With TM, we obtain for Cu1 Hf1 Pd2 (space group P4/mmm, tetragonal) a formation energy per atom of -0.47 eV per atom.

With RPA@r2SCAN, we obtain for C1 Cd1 Ti2 (space group R-3m, rhombohedral) a formation energy per atom of -0.58 eV per atom.

With BEEF-vdW, we obtain for Mg2Pt2AlGa (space group P-3m1) (2 + 2 superlattice) a formation energy per atom of -0.72 eV per atom.

Calculations on Ag2 As1 Mg2 P1 (space group P4/nmm, tetragonal) (superlattice with 4/4 periodicity) with LDA (remark: doubtful: it includes the strain energy of another functional's geometry) yield a formation energy per atom of -0.26 eV per atom.

Calculations on Be1 Ca2 H2 Mg1 Sb2 (space group P3m1, trigonal) (superlattice with 2/2 periodicity) with HSE yield a formation energy per atom of -0.59 eV per atom.

With PET-OMat-S (machine-learned potential), we obtain for RbKBa2P2 (space group P-4m2) (2 + 2 superlattice) a formation energy per atom of -0.64 eV per atom.

Calculations on CdSnN2 (space group I-42d) with SevenNet-l3i5 (machine-learned potential) yield a formation energy per atom of 0.20 eV per atom.

Calculations on Ca1 Pd2 Si1 Sn1 (space group I4mm, tetragonal) with GGA-PBEsol yield a formation energy per atom of -0.74 eV per atom.

Calculations on Al1 Fe2 Ga1 Hf2 Ir2 (space group P-4m2, tetragonal) (superlattice with 1/1 periodicity) with GGA-PBEsol yield a formation energy per atom of -0.70 eV per atom.

With HSE, we obtain for Mn1 Ni5 (space group Amm2, orthorhombic) (remark: doubtful: it includes the strain energy of another functional's geometry) a formation energy per atom of -0.10 eV per atom.

With r²SCAN, we obtain for Ga2 Ir1 Ru1 (space group Fm-3m, cubic) a formation energy per atom of -0.46 eV per atom.

With HSE, we obtain for Al2 Gd1 In1 (space group P4/mmm, tetragonal) a formation energy per atom of -0.41 eV per atom.

Calculations on InSnCu2 (space group P-3m1) (4 + 4 superlattice) with HSE yield a formation energy per atom of 0.00 eV per atom.

Calculations on manganese disulfide (space group P-3m1, trigonal) with RPA@PBEsol (remark: doubtful: it includes the strain energy of another functional's geometry) yield a formation energy per atom of -0.74 eV per atom. In the lab, MnS2 (hauerite, Pa-3) shows a formation enthalpy of -223.8 kJ/mol, or -0.7732 eV/atom (298 K).

With HSE, we obtain for FeCo2Si (space group Fm-3m) (remark: doubtful: it includes the strain energy of another functional's geometry) a formation energy per atom of -0.54 eV per atom. Experiment gives it a formation enthalpy of -154 kJ/mol (powder, 298 K, high-temperature direct synthesis calorimetry).

Calculations on As1 Cu3 Se4 (space group P-43m, cubic) with GGA-PBEsol yield a formation energy per atom of -0.12 eV per atom. In experiments on As1 Cu3 Se4 (I-42m), the formation enthalpy is -0.2037 eV/atom (298 K, EMF).

With r²SCAN, we obtain for Bi1 O1 Sb1 Sr4 (space group I4mm, tetragonal) (remark: doubtful: two programs disagree under PBEsol) a formation energy per atom of -1.78 eV per atom.

With PET-OMat-S (machine-learned potential), we obtain for Ga1 Nb1 (space group I41/amd, tetragonal) a formation energy per atom of -0.31 eV per atom.

Calculations on ZrMnZn3Hg (space group R3m) with SevenNet-l3i5 (machine-learned potential) yield a formation energy per atom of -0.03 eV per atom.

Calculations on Al1 B2 Ga1 N3 Sb1 (space group R3m, rhombohedral) (superlattice with 1/1 periodicity) with rev-vdW-DF2 yield a formation energy per atom of -0.38 eV per atom.

With r²SCAN, we obtain for Al2 Cu1 Ru1 (space group P4/mmm, tetragonal) (superlattice with 3/3 periodicity) a formation energy per atom of -0.51 eV per atom.

With r2SCAN+SOC, we obtain for Al1 Au1 Cu1 Sc4 Zn1 (space group R3m, rhombohedral) (superlattice with 1/1 periodicity) (remark: doubtful: it includes the strain energy of another functional's geometry) a formation energy per atom of -0.52 eV per atom.

Calculations on N4 Os1 Ru1 (space group P2/m, monoclinic) (superlattice with 1/1 periodicity) with LAK (remark: doubtful: it includes the strain energy of another functional's geometry) yield a formation energy per atom of 0.36 eV per atom.

With r²SCAN, we obtain for CsKNbVN4 (space group F-43m) (1 + 1 superlattice) a formation energy per atom of -0.98 eV per atom.

With MS1, we obtain for Tl2Al2P2SbAs (space group Pm) (2 + 2 superlattice) a formation energy per atom of -0.12 eV per atom.

Calculations on ZnSe (space group P42/mnm) with MACE-MPA-0+D3(BJ) (machine-learned potential) yield a formation energy per atom of -0.62 eV per atom. In the lab, ZnSe (F-43m) shows a formation enthalpy of -163 kJ/mol.

Calculations on Mn2FeCo (space group C2/m) (2 + 2 superlattice) with GGA-PBEsol yield a formation energy per atom of 0.00 eV per atom.

Calculations on Al3 Co1 Ni2 Pt1 Ru1 (space group R3m, rhombohedral) (superlattice with 1/1 periodicity) with HSE (remark: doubtful: it includes the strain energy of another functional's geometry) yield a formation energy per atom of -0.71 eV per atom.

With LDA, we obtain for Ge1 Mg2 O6 Sn1 (space group Amm2, orthorhombic) (superlattice with 2/2 periodicity) (remark: doubtful: it includes the strain energy of another functional's geometry) a formation energy per atom of -2.30 eV per atom.

Calculations on LiSePS (space group Pm) with RPA@r2SCAN (remark: doubtful: it includes the strain energy of another functional's geometry) yield a formation energy per atom of -0.68 eV per atom.

Calculations on Al1 Au2 (space group Pnma, orthorhombic) with r2SCAN+SOC (remark: doubtful: it includes the strain energy of another functional's geometry) yield a formation energy per atom of -0.34 eV per atom. As measured, Al1 Au2 (γ) has a formation enthalpy of -104.7 kJ/mol.

With r²SCAN, we obtain for Ni1 Si1 V1 (space group P63/mmc, hexagonal) a formation energy per atom of -0.50 eV per atom.